First-principles data

At the HSE06+D3(BJ)-ATM level, Hg<sub>2</sub>Nb<sub>2</sub>O<sub>7</sub> pyrochlore (-0.5% (001) biaxial strain) shows a computed direct gap E<sub>g</sub>,dir of 2.707 eV.
At the r²SCANh level, Si (C2/m) (-0.8% biaxial strain in the (001) plane) shows a computed direct gap E<sub>g</sub>,dir of 1.256 eV. As measured, unstrained Si (diamond, Fd-3m) has a smallest direct gap of 3.4 eV (approximate).
According to PBE, Al4PSb3 (Amm2) has a computed direct gap E<sub>g</sub>,dir of 0.322 eV.
According to rev-vdW-DF2, a two-dimensional structure of SnPtSe<sub>4</sub> (in-plane ε<sub>xx</sub> = ε<sub>yy</sub> = +2.4%) has a computed direct gap E<sub>g</sub>,dir of 1.270 eV.
According to PBEsol, Ba<sub>2</sub>SnTiO<sub>6</sub> (P4/mmm, #123) (at 3 gigapascals) has a computed direct gap E<sub>g</sub>,dir of 2.979 eV.
At the GW (G0W0 from PBEsol) level, tetragonal BTO (P4mm, #99) shows a computed direct gap E<sub>g</sub>,dir of 3.953 eV. Measurements on BaTiO3 (P4mm) find a smallest direct gap of 3.05 eV (298 K, optical absorption).
According to HSE06, Ca<sub>2</sub>Mg<sub>4</sub>AsBi<sub>3</sub> (P3m1, #156) has a computed direct gap E<sub>g</sub>,dir of 1.040 eV.
At the PBEsol level, C40 chromium disilicide (uniaxially strained by -2.4% along [0001]) shows a computed direct gap E<sub>g</sub>,dir of 0.477 eV. In the lab, unstrained CrSi2 (P6222) shows a smallest direct gap of 0.67 eV (optical absorption).
According to B3PW91, SiGe<sub>3</sub> (P-6m2, #187) has a computed direct gap E<sub>g</sub>,dir of 1.373 eV.
According to HSE06@PBE, SiGe5N8 (Pm) (-0.75% uniaxial strain along [001]) has a computed direct gap E<sub>g</sub>,dir of 4.082 eV.
At the PBE level, Sn<sub>2</sub>GeSiO<sub>8</sub> (I-4, #82) shows a computed direct gap E<sub>g</sub>,dir of 0.871 eV.
At the r2SCAN level, CdS (cadmium sulphide) (P6<sub>3</sub>mc, #186) shows a computed direct gap E<sub>g</sub>,dir of 1.569 eV. Experiment gives CdS (sphalerite, F-43m) a band gap of 2.42 eV (298 K).
At the MS2 level, cubic lithium bismuthide shows a computed direct gap E<sub>g</sub>,dir of 1.180 eV.
At the HSE06 level, Sr<sub>2</sub>TiSnO<sub>6</sub> (Pmm2, #25) shows a computed direct gap E<sub>g</sub>,dir of 4.463 eV.
According to LDA, villiaumite (sodium fluoride) (at 2 gigapascals) has a computed direct gap E<sub>g</sub>,dir of 6.335 eV. In the lab, NaF (Fm-3m) at ambient pressure shows a band gap of 11.5 eV.
At the PBEsol level, a sheet of WSSe shows a computed direct gap E<sub>g</sub>,dir of 1.706 eV.